Simulation summary

| crystal | symmetry | case | theory | remark | average volume per atom [Å³ per atom] | measured |
|---|---|---|---|---|---|---|
| TiMoCo$_{6}$ | P$\bar{6}$m2 | -2.4% equibiaxial strain in (0001) | r2SCAN meta-GGA | - | 10.7 | - |
| LiGaO$_{2}$ | P6$_{3}$/mmc | - | MACE-MPA-0 (machine-learned potential) | - | 11.3 | LiGaO2 (Pna21): volume 10.75 Å³/atom (diffraction) |
| Lu$_{3}$Sc$_{5}$S | P$\bar{6}$2m | - | DFT (PBE) | - | 24.1 | - |
| PbGeS$_{2}$ | Pmc2$_{1}$ | -0.5% [100] uniaxial strain | optB88-vdW | - | 24.9 | - |
| GaB$_{5}$N$_{3}$P$_{3}$ | P$\bar{6}$m2 | pressurized to 2 GPa | GFN1-xTB (tight binding) | doubtful: it relaxed to a cell whose proportions differ from the given one's by over 8% | 11.9 | - |
| NaCl-type SrSe | - | pressurized to 8 GPa | PBEsol+D3(BJ) | - | 25.3 | SrSe (Fm-3m) at ambient pressure: volume 30.23 Å³/atom (diffraction) |
| Ti$_{4}$InAlC$_{2}$ | P$\bar{6}$m2 | +1.5% equibiaxial strain in (0001) | PET-OMAD-S (machine-learned potential) | - | 14.5 | - |
| NbWMo$_{2}$Se$_{8}$ | P3m1 | pressurized to 6 GPa | GFN1-xTB (tight binding) | - | 17.4 | - |